Calculations on NbBr2F in C2/m with r²SCAN+rVV10 yield a volume of 24 Å³/atom.
Calculations on rhombohedral Ca2 I1 P1 in No. 166 with HSE06 hybrid DFT yield a calculated band gap of 2.4 eV.
Experimentally, PbTeO3 (C2/c) has a volume of 17.46 Å³/atom (295 K, diffraction). With HSE06 hybrid DFT, we obtain for rhombohedral PbTeO<sub>3</sub> (lead(II) tellurite) in No. 160 a volume of 21 Å³/atom.
Calculations on cubic In1 Mg1 Pd2 in No. 225 with r²SCAN, from the optical spectrum yield a plasma energy of the free electrons of 8.01 eV.